DFT results

[r²SCAN] cubic MnGe [P2₁3, cubic]: bulk elastic modulus = 78 GPa [expt.: bulk modulus 106 GPa (cubic B20, powder, neutron diffraction under pressure)]
[Boltzmann equation in the hybrid HSE06] tetragonal Ga₄GeSb₂Te [I-42m, tetragonal], temperature: 300: HSE06-BTE ⟨κl⟩ at 300 K = 13.02 W m⁻¹ K⁻¹, LTC in the most thermally resistive direction at 300 K from the phonon Boltzmann equation at the HSE06 level = 12.07 W m⁻¹ K⁻¹, ratio of maximum to minimum directional lattice thermal conductivity at 300 K from the Boltzmann transport equation with HSE06 = 1.12, average phonon linewidth as a percentage of frequency at 300 K from a BTE calculation at the HSE06 level = 0.73 %, off-diagonal share of the lattice thermal conductivity at 300 K in an HSE06 BTE calculation = 0.69 %
[r²SCAN+rVV10] rhombohedral Ba₄Sr₈Ca [R-3m, rhombohedral]: magnetic moment = 0.00 Bohr magnetons per atom
[derived from AMSET without the carriers' screening of phonons (r²SCAN's bands fitted to HSE06's, with spin-orbit coupling), and from the phonons' Boltzmann equation (r²SCAN)] tetragonal CdBeS₂ [I-42d, tetragonal]: figure of merit zT at 600 K and optimal hole doping, with κl scaled from its 300 K value = 0.135
[G₀W₀@r²SCAN, with spin-orbit coupling where it matters, averaged at 300 K, over all directions] Ba4TiSn3O12 [P4/mmm]: avg. mh* at the G0W0 level = 1.35 m_0
[r²SCAN, with independent particles] Ta2NbC3 [Immm]: imaginary refractive index k of the film at 365 nm = 1.37, film refractive index at 365 nm = 2.81
[HSE06] orthorhombic LiRhHfO₄ [Imma, orthorhombic]: ΔEf = -2.32 eV per atom
[r²SCAN] orthorhombic Y₃GeSe₂ [Immm, orthorhombic], (105) face: workfunction = 2.91 eV
[Meep, on r²SCAN] La2InO [Cmcm]: WGP extinction ratio at 193 nm = 12.9 dB, wire grid polarizer transmission (193 nm) = 25 %
[r²SCAN] tetragonal Sm₂Pd₂In [P4/mbm, tetragonal], (100) face: surface energy σ = 1.25 J m⁻²
[r²SCANh] orthorhombic La₃GaO₆ [Cmc2₁, orthorhombic]: cell volume per atom = 15.7 Å^3/atom
[derived from first-order quasi-harmonic phonons in HSE06 (with r²SCAN's k-mesh correction)] ZnAl2GeN4 [Pmn21]: adiabatic-to-isothermal elastic relaxation strength at 300 K with the HSE06 hybrid functional = 2.79 parts per thousand
[perturbation theory (r²SCAN)] orthorhombic CdAlBiTe [Pca2₁, orthorhombic], temperature: 300, bands: hse06, carriers: electrons, doping: 19: ε∞ (AMSET input) = 10.4
[r²SCAN] stannite Cu2ZnSiTe4 [I-42m]: cell volume per atom = 26.6 Å^3/atom
[r²SCAN] orthorhombic Er₂NiS [Cmcm, orthorhombic]: bulk elastic modulus = 96 GPa
[HSE06] tetragonal BaLa₂ZnO₅ [I4/mcm, tetragonal]: κL along the highest-κL direction (BTE, HSE06, 300 K) = 2.23 W m⁻¹ K⁻¹
[PBEsol, with HSE06's band energies] BaBi2O6 [P-31m]: weighted electron mobility μ(m*_DOS/me)^(3/2) = 16 cm² V⁻¹ s⁻¹, mobility of electrons parallel to the crystallographic c axis = 34 cm² V⁻¹ s⁻¹
[r²SCAN] stannite Cu₂ZnSnSe₄: cell volume per atom = 23.1 Å^3/atom [expt.: volume 22.93 Å³/atom (diffraction)]
[r²SCAN+rVV10] orthorhombic Pd₃Ge₂ [Cmcm, orthorhombic], (110) face: workfunction = 4.71 eV
[GGA-PBEsol] orthorhombic ScTi₂N₂ [Immm, orthorhombic]: phonon-limited resistivity along the most conductive direction at 300 K = 19.14 uOhm cm, resistivity anisotropy ρ_max/ρ_min = 1.29, phonon-limited electrical resistivity at 77 K from the Ziman formula = 1.05 uOhm cm, phonon-limited temperature coefficient of resistivity α (300 K) = 0.481 % per K, τ_Drude(300 K) = 14.3 fs, plasma frequency (PBEsol) = 4.02 eV
[Boltzmann equation in r²SCAN+rVV10, with Cl's mass set to 126.9] monoclinic NdYCl₃ [C2/m, monoclinic], temperature: 300, mass of: Cl, mass: 126.9: coherence fraction κC/(κP + κC) at 300 K from r2SCAN BTE calculations with one element's mass modified = 4.00 %, four-phonon scattering fraction for heat-carrying modes at 300 K from the Boltzmann transport equation with r2SCAN and an altered atomic mass for one element = 5.7 %, κ-weighted median phonon MFP at 300 K with mass substitution on one element (Boltzmann transport, r2SCAN meta-GGA) = 29.4 nm, r2SCAN phonon thermal conductivity in the a direction at 300 K from Boltzmann transport theory with one element's mass artificially altered = 1.48 W m⁻¹ K⁻¹, κl,b (300 K, BTE, r2SCAN, mass substitution on one element) = 3.45 W m⁻¹ K⁻¹, κph ∥ c (300 K, phonon BTE, DFT-r2SCAN, modified mass for one element) = 1.39 W m⁻¹ K⁻¹
[r²SCAN] Ti5Si3 [P63/mcm]: line resistivity at 8 nm linewidth and 300 K (square cross-section, r2SCAN with any spin-orbit coupling correction) = 38.5 uOhm cm, τ_Drude(300 K) = 16.2 fs, electrical resistivity due to phonon scattering at 77 K in the Ziman approximation, using r2SCAN with any correction for spin-orbit interaction = 4.91 uOhm cm, unscreened plasma frequency ωp from the r²SCAN functional = 2.56 eV, d ln ρe-ph/dT at T = 300 K (r2SCAN, SOC-corrected where applicable) = 0.392 % per K, resistivity along the most resistive direction divided by that along the least resistive (r²SCAN, any spin-orbit correction included) = 2.08
[the bands' velocities (r²SCAN, with PBEsol's spin-orbit correction)] tetragonal NaPtGe₃ [I4mm, tetragonal]: r2SCAN plasma energy including any spin-orbit correction = 4.68 eV
[r²SCAN+U] rhombohedral MgNi₄O₈ [R3m, rhombohedral]: bulk elastic modulus = 146 GPa